Compound & Symmetry & System & Theory & Remark & Result & experiment \\
\hline
Rb$_{2}$AuRhF$_{6}$ & Fm-3m, cubic & - & PBEsol & doubtful & hole mass (harmonic mean over directions) 4.355 m_e & - \\
TiAl2 & Pmmn & -1.5% biaxial strain in the (001) plane & rSCAN & - & density of states within about 0.2 eV of the Fermi level 0.660 states/eV per atom & - \\
MgTiGa$_{2}$ & P4/mmm, tetragonal & - & RPA@r²SCAN & - & formation energy -0.3 eV per atom & - \\
Ru3Ni3Ge2Si2 & Cm & - & HSE06 & doubtful: it includes the strain energy of another functional's geometry & formation energy -0.3 eV per atom & - \\
ZnGd$_{3}$O & R-3m, rhombohedral & on the lattice of MgGd3O & PBEsol & - & mean distance to the nearest neighbour 2.607 Å; mean distance from the Zn site to its 12 nearest neighbours 3.406 Å & - \\
Ni$_{3}$Pd$_{3}$AgBi & Amm2, orthorhombic & no spin & HISS & - & calculated band gap 0.0 eV & - \\
BaSrCuP$_{2}$ & Cmc2$_{1}$, orthorhombic & +2% biaxial strain in the (001) plane, other dimensions held & r²SCAN & - & density of states within about 0.2 eV of the Fermi level 0.588 states/eV per atom; energy relative to the unstrained cell 6.884 meV/atom; mean in-plane stress, positive in tension 2.069 GPa & - \\
HfTa$_{2}$SiC$_{4}$ & R3m, rhombohedral & - & r²SCAN & - & density 11.82 g/cm³; mean distance to the nearest neighbour 2.174 Å; lattice constant a 3.129 Å; lattice constant c 30.64 Å; mean distance from the Hf site to its 6 nearest neighbours 2.278 Å & - \\
trigonal Se & - & +0.75% shear strain between [0001] and [1-100] & HSE06+D3 & - & calculated band gap 2.1 eV & unstrained Se (hexagonal, P3121): band gap 1.77 eV \\
NiAs-type CrS & - & on the lattice of NbS & r²SCAN & - & elastic constant C12 39.72 GPa; elastic constant C13 7.54 GPa; elastic constant C33 125.0 GPa; elastic constant C44 28.89 GPa; largest spin moment on one atom 3.742 μB; Poisson's ratio (Hill average) 0.202 & unstrained CrS (C2/c): ordered moment 3.4 μB (for Cr, 77 K) \\
Ru$_{4}$FeAl$_{3}$ & P4/mmm, tetragonal & -2.25% uniaxial strain along [001] & PBEsol & - & lattice constant a 4.207 Å; lattice constant c 5.806 Å; density 8.741 g/cm³; mean distance to the nearest neighbour 2.549 Å; shortest distance from Ru to its first shell of neighbours 2.542 Å; longest distance from Ru to its first shell of neighbours 2.975 Å & - \\
hexagonal CrSi$_{2}$ & - & +2% uniaxial strain along [11-20], other dimensions held & PET-MAD-S 1.6 (machine-learned potential) & - & energy relative to the unstrained cell 5.533 meV/atom; uniaxial stress, positive in tension 7.450 GPa & - \\
BeNi$_{2}$Si & P4/mmm, tetragonal & - & HSE06 & - & volume 10 Å³ per atom & - \\
Ga$_{3}$PAs$_{2}$ & C2/c, monoclinic & - & optB88-vdW & doubtful: it includes the strain energy of another functional's geometry & energy relative to the C2/m order with 56% unlike pairs -1.185 meV/atom & - \\
GaAlBP$_{3}$ & Cm, monoclinic & - & evGW@r²SCAN & - & calculated band gap 1.9 eV & - \\
La$_{2}$HfRh$_{4}$Ge$_{3}$ & P-4m2, tetragonal & +1% biaxial strain in the (100) plane & PBEsol & - & calculated band gap 0.0 eV & - \\
YPt$_{2}$Zn$_{3}$ & P6/mmm, hexagonal & - & PET-OMat-S (machine-learned potential) & - & elastic constant C44 43.50 GPa; Poisson's ratio (Hill average) 0.324; longitudinal speed of sound in a polycrystal 4.113 km/s; transverse speed of sound in a polycrystal 2.099 km/s; elastic Debye temperature 269.8 K & - \\
Zr$_{3}$Ta$_{5}$N$_{8}$ & Amm2, orthorhombic & - & PBEsol & - & lowest optical phonon at the zone centre (negative if imaginary) 114.8 cm⁻¹ & - \\
KBiHf2O6 & R3 & - & HSE06 & - & onset of strong absorption (10 per μm) 5.283 eV; reflectance at 589 nm 11.89 %; refractive index at 589 nm 2.052; extinction coefficient at 589 nm 0.000; refractive index at 193 nm 2.725; extinction coefficient at 193 nm 0.785 & - \\
1T-PtSe2 & P-3m1 & - & rev-vdW-DF2 & - & volume 21 Å³ per atom & volume 20.18 Å³/atom (diffraction) \\
CuInGe$_{2}$O$_{6}$ & R3, rhombohedral & - & r²SCAN+rVV10 & - & density of states within about 0.2 eV of the Fermi level 0.436 states/eV per atom & - \\
Ga3AlN3P & R3m & -1% biaxial strain in the (0001) plane & GW (G0W0@HSE06) & - & calculated band gap 1.3 eV & - \\
Sr$_{2}$TeSeV$_{4}$O$_{16}$ & C2/m, monoclinic & +0.5% uniaxial strain along [100] & r²SCAN & doubtful & hole mass (harmonic mean over directions) 2.604 m_e & - \\
C$_{20}$H$_{16}$Br$_{2}$ & P-1, triclinic & at 3 GPa & LDA & doubtful & hole mass (harmonic mean over directions) 2.453 m_e & - \\